Computed values

Within MACE-MPA-0 (machine-learned potential), cubic C1 Cd2 in Fm$\bar{3}$m, No. 225 is found to have a volume of 17.4 Å³/atom.
hexagonal Pt5 W1 in P$\bar{6}$2m, No. 189 (at 6 GPa) was studied in CHGNet 0.3.0 (machine-learned potential), where its volume equals 15.3 Å³/atom.
CsKCd2SPo2 in Cm (+1.2% biaxial strain in the (001) plane) was studied in rev-vdW-DF2, where its volume equals 38.0 Å³/atom.
Within optB88-vdW, trigonal I6 Na1 Rb2 Rh1 in P$\bar{3}$m1, No. 164 is found to have a volume of 40.8 Å³/atom.
Within hybrid DFT (HSE06), rhombohedral Ni3 Pb1 Sn2 in R32, No. 155 is found to have a volume of 17.4 Å³/atom.
rhombohedral Cu1 Se2 Y1 in R$\bar{3}$m, No. 166 was studied in optPBE-vdW, where its volume equals 29.6 Å³/atom.
PdCu in R-3m was studied in rMS-RPBEl, where its volume equals 13.3 Å³/atom. Experimentally, PdCu (Pm-3m) has a volume of 13.34 Å³/atom (diffraction).
orthorhombic Be2 N3 P1 in Cmc2$_1$, No. 36 (at 10 GPa) was studied in r2SCAN+D3(BJ), where its volume equals 7.4 Å³/atom.
tetragonal Au1 Li2 P1 Se4 in I$\bar{4}$2m, No. 121 was studied in optB88-vdW, where its volume equals 23.8 Å³/atom.
Within DFT-PBEsol, Mg2Co3Ga in R-3m is found to have a volume of 13.5 Å³/atom.
Within PET-MAD-S 1.6 (machine-learned potential), tetragonal Ba2 Cs1 F5 in I4/mmm, No. 139 is found to have a volume of 21.7 Å³/atom.
tetragonal Ir1 Nb1 Ta2 in P4/mmm, No. 123 was studied in hybrid DFT (HSE06), where its volume equals 16.7 Å³/atom.
GaSb-I (+2.4% biaxial strain in the (111) plane) was studied in r2SCAN+rVV10, where its volume equals 29.6 Å³/atom.
Within DFT (r2SCAN), rhombohedral Hg1 S1 Se4 Zn4 in R3m, No. 160 (+0.5% biaxial strain in the (10-10) plane) is found to have a volume of 23.4 Å³/atom.
Within PET-MAD-S 1.6+D3(BJ) (machine-learned potential), triclinic Br1 Cl2 I3 Sc2 in P1, No. 1 is found to have a volume of 34.3 Å³/atom.
monoclinic Mg1 S2 Se2 Zn3 in Pm, No. 6 was studied in PET-MAD-S 1.6 (machine-learned potential), where its volume equals 22.0 Å³/atom.